Calculated properties

NaTaN2 in R3, #146 | r2SCAN | mean atomic volume 18.7 Å^3/atom
VFeSn in F-43m, #216 | r2SCAN | mean atomic volume 17.7 Å^3/atom
Ta5Sn2C4 in R-3m, #166 | r2SCAN | mean atomic volume 13.8 Å^3/atom
Ni3InAs in Pbcm, #57 | r2SCAN | mean atomic volume 13.7 Å^3/atom
Mg7RuMo16O56 in P1, #1 | HSE06 | mean atomic volume 16.2 Å^3/atom
CsHfTe2 in R-3m, #166 | r²SCAN+rVV10 | mean atomic volume 33.5 Å^3/atom
Na2BaCuGaSi3 in Pmn21 | r²SCANh | mean atomic volume 23.6 Å^3/atom
Ba4ZnInNb2O12 in P4/mmm, #123 | r2SCAN | mean atomic volume 14.0 Å^3/atom
Al8C3N4 in Cm, #8 | r2SCAN | mean atomic volume 10.9 Å^3/atom [experiment: Al8C3N4 (R-3m): volume = 10.93 Å³/atom (diffraction)]
PbLu4Bi7Te18 in P-3m1 | r²SCAN+rVV10 | mean atomic volume 34.2 Å^3/atom
Co3CdN in Pm-3m, #221 | r2SCAN | mean atomic volume 11.2 Å^3/atom [experiment: volume = 11.34 Å³/atom (diffraction)]
NiAuBi3 in P21/m, #11 | r²SCAN+rVV10 | mean atomic volume 24.4 Å^3/atom
ZnSc2Se4 in Fd-3m | r²SCAN+rVV10 | mean atomic volume 23.5 Å^3/atom
α-Cs2MoO4 | r2SCAN | mean atomic volume 23.2 Å^3/atom [experiment: volume = 23.15 Å³/atom (diffraction)]
MnAl7Nb8O31F in Pm | r²SCAN0 | mean atomic volume 11.8 Å^3/atom
Zr8Pb3C7 in R-3m | r2SCAN | mean atomic volume 16.5 Å^3/atom
HgInS2 in R-3m | r2SCAN | mean atomic volume 21.6 Å^3/atom
Ca2Bi2O7 in P3121 | r2SCAN | mean atomic volume 14.1 Å^3/atom
SrTaO3 in I4/mcm, #140 | r2SCAN | mean atomic volume 13.1 Å^3/atom
Ba3Tm4O9 in R32 | HSE06 | mean atomic volume 16.3 Å^3/atom [experiment: Ba3Tm4O9 (R3): volume = 16.51 Å³/atom (diffraction)]
(NO2)8(PBrF5)(PF6)7 in Cm, #8, non-spin-polarized | HSE06+D3 | mean atomic volume 13.1 Å^3/atom
NiIrGe2 in Pmc21, #26 | r2SCAN | mean atomic volume 14.5 Å^3/atom
ZnIn(PO4)(SO4) in I-4m2 | r2SCAN | mean atomic volume 10.7 Å^3/atom
Cu3(BO3)2 in P-1, #2 | r²SCAN+U+rVV10 | mean atomic volume 9.9 Å^3/atom